LAK gives AuCuBa2O4 in P4/mmm, no. 123 a magnetic moment of 0.03 μ_B/atom.
DFT (r2SCAN) predicts that VInCaF6 in P312, no. 149 (-2.25% uniaxial strain along [0001]) has a magnetic moment of 0.22 μ_B/atom.
PBEsol+SOC predicts that SnFeAg2S4 in Fmm2, no. 42 has a magnetic moment of 0.00 μ_B/atom.
DFT (PBEsol) predicts that Ca2MoInN in P4/mmm has a magnetic moment of 0.22 μ_B/atom.
DFT (r2SCAN) predicts that MnTaGaC in P-3m1 has a magnetic moment of 0.60 μ_B/atom.
DFT (PBEsol) gives Sn3CoMn2 in Cmmm, no. 65 a magnetic moment of 0.82 μ_B/atom.
DFT (r2SCAN) gives Ru3Mo3N4 in P4mm (on the lattice of Nb3Mo3N4) a magnetic moment of 0.22 μ_B/atom.
PBEsol+SOC predicts that Mo3SnSe8 in R-3, no. 148 has a magnetic moment of 0.28 μ_B/atom.
DFT (r2SCAN) gives PbFeRuZr in F-43m, no. 216 (on the lattice of ZrRuFeSn) a magnetic moment of 0.00 μ_B/atom.
DFT (r2SCAN) predicts that GaFe2MoN in P4/mmm, no. 123 has a magnetic moment of 0.81 μ_B/atom.
DFT (PBEsol) predicts that BaSrFe2S6 in Fm-3m has a magnetic moment of 0.68 μ_B/atom.
Experiment gives MnGaGe (P4/nmm) a saturation moment per atom of 0.5533 μB (4.2 K, saturation magnetization). r²SCAN+rVV10 gives MnGaGe in P4/nmm a magnetic moment of 0.97 μ_B/atom.